Calculated properties

Compound, Space group, Case, experiment, Theory, Remark, Result
In (10-10), P63/mmc, 5.8 Å thick layer, In (I4/mmm): mean surface energy 0.63 J/m² (generally measured just below melting point), PBEsol, -, E_surf 0.39 J/m^2
shandite-type Ni3S2Sn2, R-3m, "Se_S center, 1 out of 8", -, PET-MAD-S 1.6 (machine-learned potential), -, substitution energy 0.50 eV
CdCl2 (001), Pnnm, 5.8 Å thick layer, -, r2SCAN, -, ionization potential 7.60 eV
CoRh (100), C2/m, 16.6 Å thick layer, -, LDA, -, net magnetization 1.04 μ_B/atom
AlGa2InO6, R3, "Cd_Al center, 1 out of 4", -, PBEsol+D3(BJ), -, calculated largest energy gap near the Fermi level 2.041 eV; calculated E_gap (HOMO-LUMO) 0.000 eV
CsPt3RbS4 (110), Fmm2, 8.3 Å thick layer, -, PBE, -, work function φ 4.18 eV
Al6CaO13Sr3, R3m, -, -, PBEsol, -, Ca4Al6O13–Sr4Al6O13 mixing energy (I-43m endmembers as reference) 2.799 meV/atom
FeHgPt2 (110), P4/mmm, 4.1 Å thick layer, -, SevenNet-0 (machine-learned potential), -, E_surf 0.83 J/m^2
Cd12S10SeTe, P1, -, -, Stillinger-Weber (force field), -, transverse elastic wave velocity in the polycrystal 2.741 km/s; Debye characteristic temperature from elastic data 306.2 K
FeSe, P4/nmm, "2D sheet, layer count 1", -, rev-vdW-DF2, doubtful, energy of cleavage 0.39 J/m^2
CsI2Tl (10-10), P-3m1, 18.0 Å thick layer, -, PBE, -, ionization potential 5.54 eV
alpha-cristobalite-like CO2, P41212, "Sb_C center, Sb doping level: 12.5%", -, PBEsol+D3(BJ), -, total magnetization of the cell 1 μ_B; max. atomic spin moment ms 0.239 μ_B
Ge4Si, R-3m, "P substituting for Si, 1 in 14", -, PBE, doubtful: it includes the strain energy of another functional's geometry, substitution energy 0.27 eV
ordered W0.8Mo0.2 (010), Fmmm, 6.7 Å thick layer, -, PBE, -, work function φ 4.84 eV
Ge2HfO8Zr, I-4, "Bi_Ge center (site 2 of 2), 1 out of 4", -, PBE, -, total magnetization of the cell 0.958 μ_B; max. atomic spin moment ms 0.142 μ_B
C16 Zr2Ni, I4/mcm, -, volume 18.32 Å³/atom (diffraction), EAM (force field), -, mean atomic volume 17.8 Å3/atom